Calculated properties

At the r²SCAN+D4 level, HgZn$_{3}$SeTe$_{3}$ in No. 38 shows an effective mass of electrons of 0.10 m₀.
According to DFT (r2SCAN), strontium hafnate in No. 63 (ε$_{biax}$ = -2% in the (001) plane) (remark: without LO-TO splitting) has a highest Γ-point phonon frequency of 845 1/cm.
At the PET-OMAD-S (machine-learned potential) level, Ga$_{6}$AsP$_{2}$Sb$_{3}$ in No. 12 shows a formation enthalpy of -0.03 eV per atom.
According to DFT (PBEsol), SrSnO3 in Cmcm has a static dielectric constant of 12.9. When SrSnO3 (perovskite, Pnma) is measured, the static permittivity is 18 (ceramic, 293 K, at 1 MHz).
At the rVV10 level, Ca$_{3}$Sb$_{2}$S$_{4}$Te$_{2}$ in No. 166 (ε$_{biax}$ = +1.5% in the (0001) plane) (remark: without LO-TO splitting) shows a highest Γ-point phonon frequency of 291 1/cm.
At the DFT (r2SCAN) level, ε-tantalum nitride in No. 189 (at p = 8 GPa) shows an average volume per atom of 11.1 Å^3/atom. Measurements on TaN (P-62m) at ambient pressure find a volume of 11.34 Å³/atom (diffraction).
According to hybrid DFT (HSE06), Ta$_{3}$TiC$_{4}$ in No. 47 has a D(E) averaged from about 0.2 eV below to about 0.2 eV above E$_{F}$ of 0.271 states/eV per atom.
According to DFT (PBEsol), SrGeTa2O8 in C2/m has an average volume per atom of 15.0 Å^3/atom.